inverse Heusler Mn2NiGa (F-43m): theory against experiment

Lattice constant a. Calculations give 6.019 Å with DFT (r2SCAN). In the lab it is 5.907 Å (X-ray diffraction).